First-principles data

Task: estimate the GFN1-xTB (tight binding) result for orthorhombic Bi2Se3 (space group Pnma) (+0.75% biaxial strain in the (001) plane) (remark: doubtful: it relaxed to a cell whose proportions differ from the given one's by over 8%).
Answer: average volume per atom 25.3 Å³/atom
Experimentally, unstrained Bi2Se3 (Pnma) has a volume of 28.11 Å³/atom (diffraction).

Q: What does MACE-MPA-0 (machine-learned potential) give for NbZrSc6 (space group Pmm2)?
A: The isotropic shear modulus μ (Hill approximation) is 44.55 GPa, the modulus of elasticity (Hill average) is 109.3 GPa, the Hill-averaged Poisson ratio is 0.227, the polycrystalline longitudinal sound velocity is 5.484 km/s, the polycrystalline transverse sound velocity is 3.259 km/s and the Debye temperature (elastic) is 380.8 K.